| crystal | symmetry | system | functional | remark | cell volume per atom [Å3/atom] | observed |
|---|---|---|---|---|---|---|
| NbTi5O12 | C2/m, no. 12 | ε_biax = -0.8% in the (001) plane | GFN1-xTB (tight binding) | - | 9.3 | - |
| In2GaBi3 | Imm2, no. 44 | - | PET-MAD-S 1.6 (machine-learned potential) | - | 36.2 | - |
| Al4C2Si | R3m, no. 160 | - | DFT-PBE | - | 14.1 | - |
| PbHfO2S | P4/mmm, no. 123 | pressure: 6 GPa | DFT-PBE | - | 16.9 | - |
| Ge2SbGaTe5 | P3m1, no. 156 | ε_biax = +2.4% in the (0001) plane | rev-vdW-DF2 | - | 28.9 | - |
| CdHgS2 | P3m1, no. 156 | - | DFT-r2SCAN | - | 25.8 | - |
| Ruddlesden–Popper Li2La2Ti3O10 | - | ε_biax = -0.75% in the (110) plane | PET-OMat-S+D3(BJ) (machine-learned potential) | - | 11.3 | - |
| Fe2Se3O9 | P6_3/m, no. 176 | uniaxially strained by +1.5% along [0001] | DFT-r2SCAN | not the ground state | 14.3 | unstrained Fe2Se3O9 (P63/m): volume 14.04 Å³/atom (293 K, diffraction) |
| Li2AgIn | F-43m, no. 216 | - | rev-vdW-DF2 | - | 17.9 | volume 17.74 Å³/atom (diffraction) |
| Co2GeO4 (cobalt orthogermanate) | Fd-3m, no. 227 | - | DFT-r2SCAN | - | 10.1 | - |
| Rh3Cu3Al2 | R-3m, no. 166 | pressure: 2 GPa | DFT-PBE | - | 13.5 | - |
| Ga3Al2N5 | R3m, no. 160 | - | DFT-PBEsol | - | 11.0 | - |
| Ni9Ga3C | P4/mmm, no. 123 | ε_biax = -1.5% in the (001) plane | DFT-PBE | - | 11.2 | - |
| PtWSe4 | P2/m, no. 10 | pressure: 1 GPa | rev-vdW-DF2 | - | 21.1 | - |
| 2H-metallic silver | - | - | optB86b-vdW | - | 17.2 | volume 17.81 Å³/atom (diffraction) |
| BaB6 (barium boride) | Pm-3m, no. 221 | - | AM05 | - | 10.9 | volume 11.11 Å³/atom (diffraction) |